Calculated properties

r2SCAN meta-GGA run on silicon monosulfide (SiS), neutral S antisite on the Si site (SSi) in a sheet, 48-atom cell, Si-rich growth conditions finished: formation energy E_f = 3.71 eV
HSE12 run on copper aluminum diselenide (CuAlSe₂) (P4₂/m, tetragonal), (101) face, 16.7 Å thick layer finished: computed direct band gap = 3.613 eV; vs experiment: bulk CuAlSe2 (I-42d): band gap 2.67 eV (295 K)
HSE06 hybrid DFT run on Pb₈S₄Se₃Te (P1̄, triclinic), neutral Pb vacancy (VPb) (site 3 of 4), 32-atom supercell, elemental reference states (remark: doubtful: it includes the strain energy of another functional's geometry) finished: formation energy E_f = 2.65 eV
DFT (PBEsol) run on Zr6AlO (R-3), (11-20) surface, 4.2 Å film finished: E_vac − E_F = 3.54 eV